First-principles data

[rigid-ion Morse (force field)] Ca₂ZnCoSi₄O₁₂ (C2): isotropic shear modulus μ (Hill approximation) = 57.71 GPa, VRH Young's modulus = 146.1 GPa, highest phonon frequency at q = 0 for the cell used in the calculation = 973.7 1/cm, enthalpy of mixing ΔH_mix from the C2/c end members CaCoSi₂O₆ and CaZnSi₂O₆ = 0.153 meV atom⁻¹
[MACE-MPA-0 (machine-learned potential)] SnSi₃ (Fmm2): isotropic shear modulus μ (Hill approximation) = 20.12 GPa, VRH Young's modulus = 54.19 GPa, ΔE_mix vs. I4/mmm Si and I4/mmm Sn = 97.25 meV atom⁻¹
[MACE-MPA-0 (machine-learned potential)] NaKCl2 (P4/mmm): isotropic shear modulus μ (Hill approximation) = 9.65 GPa, VRH Young's modulus = 24.40 GPa, c11 = 29.23 GPa, c12 = 14.17 GPa, c13 = 8.07 GPa, c33 = 36.34 GPa
[SevenNet-l3i5 (machine-learned potential)] MgFeB₄ (P6/mmm): isotropic shear modulus μ (Hill approximation) = 74.57 GPa, VRH Young's modulus = 202.5 GPa, c11 = 402.9 GPa, c12 = 140.0 GPa, c13 = 166.7 GPa, c33 = 381.9 GPa
[WC] germanium (remark: doubtful: the k-mesh, or the interpolation on it, may be too coarse): isotropic shear modulus μ (Hill approximation) = 40.13 GPa, VRH Young's modulus = 100.8 GPa, c11 = 106.6 GPa, c12 = 49.98 GPa, c44 = 50.67 GPa, ν (Hill average) = 0.256 [lab value: shear modulus = 55.3 GPa, Young's modulus = 138 GPa, C11 = 124 GPa (diamond, 298 K, ultrasound), C12 = 48.3 GPa (single crystal, 298 K, adiabatic), C44 = 68.16 GPa, Poisson's ratio = 0.28]
[PET-OMAD-S (machine-learned potential)] GeHf2N4 (Pm): isotropic shear modulus μ (Hill approximation) = 28.84 GPa, VRH Young's modulus = 80.68 GPa, highest phonon frequency at q = 0 for the cell used in the calculation = 875.5 1/cm, ν (Hill average) = 0.399, longitudinal sound velocity vl (polycrystalline) = 4.718 km/s, vt (polycrystal) = 1.937 km/s
[PET-OMat-S+D3(BJ) (machine-learned potential)] BiSb₃I₁₂ (R3): isotropic shear modulus μ (Hill approximation) = 7.25 GPa, VRH Young's modulus = 17.91 GPa, highest phonon frequency at q = 0 for the cell used in the calculation = 172.9 1/cm, enthalpy of mixing ΔH_mix from the R-3 end members BiI₃ and SbI₃ = 0.470 meV atom⁻¹
[DFT (PBEsol)] Li2Ga2TeSe3 (Fmm2): isotropic shear modulus μ (Hill approximation) = 15.23 GPa, VRH Young's modulus = 40.44 GPa, highest phonon frequency at q = 0 for the cell used in the calculation = 370.9 1/cm, enthalpy of mixing ΔH_mix from the P-4m2 end members LiGaSe₂ and LiGaTe₂ = 6.936 meV atom⁻¹, ν (Hill average) = 0.328, longitudinal sound velocity vl (polycrystalline) = 3.671 km/s
[GFN1-xTB (tight binding)] CoNi₃Si₈ (Pm-3m): isotropic shear modulus μ (Hill approximation) = 26.25 GPa, VRH Young's modulus = 72.89 GPa, enthalpy of mixing ΔH_mix from the Fm-3m end members NiSi₂ and CoSi₂ = -6.112 meV atom⁻¹
[EAM (force field)] CoCu4 (C2/m): isotropic shear modulus μ (Hill approximation) = 53.28 GPa, VRH Young's modulus = 140.9 GPa, ν (Hill average) = 0.322
[rVV10] Ge₃BrI₅ (P3m1): isotropic shear modulus μ (Hill approximation) = 9.60 GPa, VRH Young's modulus = 24.85 GPa, c11 = 39.98 GPa, c12 = 14.11 GPa
[GFN1-xTB (tight binding)] zinc-blende SiGe: isotropic shear modulus μ (Hill approximation) = 39.14 GPa, VRH Young's modulus = 100.3 GPa, c11 = 114.4 GPa, c12 = 57.32 GPa, c44 = 48.37 GPa, ν (Hill average) = 0.281